Simulation summary

## Te (C2/m), at a pressure of 2 GPa
DFT (PBEsol) results
calculated band gap: 0.00 eV
experimental value: Te (P3121) at ambient pressure: band gap 0.33 eV

## B1 AgCl, uniaxial strain ∥ [001]: +3%
PBE0@PBE results
calculated band gap: 3.00 eV
experimental value: unstrained AgCl (Fm-3m): band gap 3.2 eV (298 K)

## Br4 Cs1 K1 Pd1 (Pmmm)
PW91+SOC results
calculated band gap: 1.18 eV

## Ti2Te3 (P-31c), -0.8% uniaxial strain along [0001]
DFT (r2SCAN) results
calculated band gap: 0.00 eV